Simulation summary

Q: What does LDA give for B2 LaMg (space group Pm-3m)?
A: The volume is 29.8 Å³/atom.
In experiments on it, the volume is 31.29 Å³/atom (diffraction).

Q: What does PBEsol give for Ag2CaPbCl6 (silver calcium lead chloride) (space group R3)?
A: The volume is 25.8 Å³/atom.

Q: What does PBEsol give for WMo2C3 (tungsten molybdenum carbide) (space group Cm)?
A: The volume is 10.2 Å³/atom.

Task: estimate the PBEsol result for CuGaSe2 (space group P3m1).
Answer: volume 21.7 Å³/atom
As measured, CuGaSe2 (I-42d) has a volume of 21.76 Å³/atom (293 K, diffraction).